Simulation summary

Compound; Space group; Case; lab value; Theory; Remark; Result
Al3GaN4; Pm-3m; -; Al0.75Ga0.25N (alloy, wurtzite, P63mc): band gap 5.25 eV (film, 300 K, deep-UV photoluminescence); HSEsol; -; "calculated widest band gap in the vicinity of the Fermi level 3.201 eV; calculated gap between the highest occupied and lowest unoccupied levels 3.201 eV"
monoclinic MgO₂Sn; P2₁/m; neutral vacant O site (next to 4 Sn), calculated in a cell of 32 atoms; -; HSE06@PBE; -; "calculated widest band gap in the vicinity of the Fermi level 1.550 eV; calculated gap between the highest occupied and lowest unoccupied levels 1.550 eV"
alpha-cristobalite-like carbon dioxide; -; B substitutional on C, B doping level: 12.5%; -; DFT (PBEsol); doubtful: the moment doesn't fit the electron count, so bands are partly filled on this k-mesh; "calculated widest band gap in the vicinity of the Fermi level 6.664 eV; calculated gap between the highest occupied and lowest unoccupied levels 0.000 eV"
ZrSiC2; P3m1; Hf substituting for Zr (site 1 of 2), 1 in 8; -; BLYP; -; "calculated widest band gap in the vicinity of the Fermi level 0.910 eV; calculated gap between the highest occupied and lowest unoccupied levels 0.910 eV"
Suzuki-type CdCl₈Na₆; -; neutral Na self-interstitial, calculated in a cell of 30 atoms; -; HSE06 hybrid DFT; -; "calculated widest band gap in the vicinity of the Fermi level 3.638 eV; calculated gap between the highest occupied and lowest unoccupied levels 0.676 eV; highest spin magnetic moment among all atomic sites 0.374 Bohr magnetons"
rhombohedral ordered Cd₀.₅Zn₀.₅Se; R3m; -; Cd0.5Zn0.5Se (alloy, F-43m): band gap 2.1 eV (experimental value quoted from Adachi's 2009 compilation); rev-vdW-DF2; -; "calculated widest band gap in the vicinity of the Fermi level 0.539 eV; calculated gap between the highest occupied and lowest unoccupied levels 0.539 eV"
hexagonal As₂AuK₅; P6₃/mmc; -; -; DFT (PBE); -; "calculated widest band gap in the vicinity of the Fermi level 0.455 eV; calculated gap between the highest occupied and lowest unoccupied levels 0.455 eV"
InB2N3; -; neutral N vacancy in a sheet, 24-atom cell; -; PBE+D3(BJ); -; "calculated widest band gap in the vicinity of the Fermi level 0.936 eV; calculated gap between the highest occupied and lowest unoccupied levels 0.768 eV"